Computed values

According to r2SCAN+rVV10, TlRbBr3 (space group P4mm) has a volume of 37.4 Å³ per atom.

At the PBEsol, harmonic level, AcBC2N2 (space group R-3m) shows a lowest optical phonon at Γ (negative if imaginary) by PBEsol of 103 cm⁻¹, a highest phonon at Γ without the LO shift by PBEsol of 1889 cm⁻¹, a lowest phonon among the waves that double the cell (negative if imaginary) by PBEsol of -91 cm⁻¹, a most imaginary phonon (negative, or 0 if there is none) by PBEsol of -91 cm⁻¹ and a top of the phonon spectrum by PBEsol of 1964 cm⁻¹.

At the the Wannier-Mott model (on r2SCAN's masses and permittivity) level, sodium monogermanide (space group C2/c) shows a binding energy of the exciton by the Wannier-Mott model of 0.032 eV and a radius of the exciton by the Wannier-Mott model of 24.5 Å.

According to PBEsol+DMFT at 600 K with a fixed double counting, Mn4ScP2 (space group P42/mnm) (double counting: fixed, kelvin: 600) has a magnetic ions' share of the states at the poorer edge of the gap by DMFT, taken as 0 if there is no gap or a wide band sets it of 0.0 %.

At the r2SCAN+U+rVV10 level, Fe2K3Br2Cl7 (space group C2/m) shows a formation energy of -1.50 eV per atom.

At the PBE level, Gd2RbF7 (space group C2/m) shows a volume of 15.6 Å³ per atom.

At the r2SCAN level, SrPdSn (space group Pnma) shows a density of 6.98 g/cm³, a cohesive energy of 3.84 eV/atom and a states at Fermi level of 0.38 per eV per atom.

According to the learned potential PET-MAD, at its own relaxed structure and not DFT's, MgZrSe3 (space group Fddd) has a volume in a learned potential, at its own relaxed structure of 24.28 Å³ per atom, a formation energy in a learned potential, at its own relaxed structures of -1.496 eV per atom and an energy above rivals in a learned potential, at its own relaxed structures of 39 meV per atom.

According to r2SCANh, potassium trichloronickelate(II) (space group Imma) has a calculated least direct gap of 3.33 eV and a density of 3.06 g/cm³.

At the r2SCAN+U level, HfCoF6 (space group P-1) shows a density of 4.96 g/cm³ and an energy above competing phases of 15 meV/atom.

According to PBE, CuAgF7 (space group Imma) has a density of 3.55 g/cm³, an energy above competing phases of 15 meV/atom, a cohesive energy of 2.60 eV/atom and a states at Fermi level of 0.53 per eV per atom.

At the PET-MAD, anharmonic (SCPH), static frequency at 300 K (on a structure that the potential relaxed and DFT didn't) level, PdBi2 (space group Pnnm) (temperature: 300) shows a static frequency of the lowest optical mode at Γ at 300 K by SCPH in a learned potential of 41 cm⁻¹.

At the the RPA on formation and cohesion (on PBEsol's orbitals) level, YScO3 (space group Pnma) shows a formation energy by the RPA of -3.83 eV per atom and a cohesive energy by the RPA of 6.81 eV per atom.

According to r2SCAN+rVV10, Rh2TlSbO6 (space group C2/m) has a volume of 15.9 Å³ per atom.

According to r2SCAN, Be6B2O9 (space group C2) has a density of 3.13 g/cm³ and a cohesive energy of 6.38 eV/atom.

According to r2SCAN, Ca2Ge2ICl5 (space group P3m1) has a density of 2.88 g/cm³, an energy above competing phases of 37 meV/atom, a cohesive energy of 3.76 eV/atom and a states at Fermi level of 0.01 per eV per atom.

At the r2SCAN level, PbMg2P2 (space group P-3m1) shows an electronic permittivity by r2SCAN of 12.94.

According to r2SCAN, FeCrVSb3 (space group R3c) has a bulk modulus of 78 GPa.

According to r2SCAN, IrLa2O6 (space group P21/c) has a formation energy of -2.38 eV per atom.

According to PBEsol, PtNbGe (space group Pnma) (compare: elements) has a volume in PBEsol of 15.74 Å³ per atom and a formation energy in PBEsol of -0.595 eV per atom.

According to r2SCAN, Ag2SrGe2 (space group I4/mmm) has a density of 6.93 g/cm³, an energy above competing phases of -3 meV/atom, a cohesive energy of 3.42 eV/atom and a states at Fermi level of 0.29 per eV per atom.

According to r2SCAN, Al3CoMn2 (space group P4/mmm) has a density of 5.32 g/cm³, an energy above competing phases of 14 meV/atom, a cohesive energy of 4.04 eV/atom and a states at Fermi level of 0.37 per eV per atom.

According to HSE06, ZnLuCsSe3 (space group Cmcm) has a calculated band gap of 3.08 eV.

According to r2SCAN+rVV10, Mg2GeO6Te (space group R-3) has a volume of 12.1 Å³ per atom.

At the PBE level, MgMoO4·H2O (space group P-1) shows a density of 3.03 g/cm³, an energy above competing phases of -1 meV/atom and a cohesive energy of 5.01 eV/atom.

According to r2SCAN+D4, P2ICl7 (space group Cm) has a net magnetic moment of 0.00 μB per atom.

According to r2SCAN, Be3AgCuMg (space group R3m) has a net magnetic moment of 0.00 μB per atom.

According to r2SCAN, CdNi2B (space group C2/m) has a net magnetic moment of 0.00 μB per atom.

At the HSE06 level, MgBa2Sb2 (space group Ibam) shows a calculated least direct gap of 1.17 eV.

According to r2SCAN, SnRb2H6 (space group Fm-3m) has a density of 3.15 g/cm³ and a cohesive energy of 2.15 eV/atom.

At the r2SCAN+rVV10 level, ThNa2GeSe4 (space group P2/m) shows a calculated least direct gap of 1.86 eV.

At the r2SCAN+U level, TiNa2Cl4 (space group Pbam) shows a volume of 22.9 Å³ per atom. Experiment gives it a volume of 22.92 Å³/atom (diffraction).